Calculated properties

ordered Ge0.125Si0.875 (Pmm2)
functional: GFN1-xTB (tight binding)
average volume per atom: 22.3 Å^3/atom

Ba2LuWO6 (C2/m)
functional: DFT-PBEsol
average volume per atom: 14.2 Å^3/atom

ordered Cd0.5Zn0.5Se (R3m), (0001) plane strained biaxially by -1%
functional: vdW-DF2
average volume per atom: 27.9 Å^3/atom

MgLaZnIn2 (I4mm)
functional: r2SCAN+rVV10
average volume per atom: 24.0 Å^3/atom

Li3AgCl4 (R3m), -1% biaxial strain in the (0001) plane
functional: DFT-r2SCAN
average volume per atom: 21.6 Å^3/atom

Au5Sn (R32), at 15 GPa
functional: DFT-HSE06
average volume per atom: 16.8 Å^3/atom
measured: Au5Sn (R32) at ambient pressure: volume = 17.88 Å³/atom (diffraction)

YBiO2Se (Cmcm)
functional: DFT-HSE06
average volume per atom: 17.9 Å^3/atom

LaHfBiO6 (P312)
functional: DFT-r2SCAN
average volume per atom: 15.1 Å^3/atom

NbP2 (Immm)
functional: DFT-PBEsol
average volume per atom: 15.8 Å^3/atom

AuSn2 (Pnnm)
functional: PET-OMat-S (machine-learned potential)
average volume per atom: 26.8 Å^3/atom
measured: AuSn2 (Pbca): volume = 23.72 Å³/atom (diffraction)

LiAlS2 (lithium aluminum disulfide) (I-42d)
functional: DFT (LDA)
average volume per atom: 19.1 Å^3/atom

chalcopyrite silver aluminium diselenide (I-42d)
functional: B1WC
average volume per atom: 23.9 Å^3/atom
measured: volume = 23.83 Å³/atom (diffraction)

CsRbAg2BrCl3 (Cm)
functional: MS1
average volume per atom: 33.7 Å^3/atom

HfPd6Cd (P4/mmm)
functional: HISS
average volume per atom: 15.9 Å^3/atom

TaW3Rh2 (Cmmm)
functional: PET-OMat-S (machine-learned potential)
average volume per atom: 15.7 Å^3/atom

Ni2AuCd (P4/mmm)
functional: HSE12s
average volume per atom: 14.3 Å^3/atom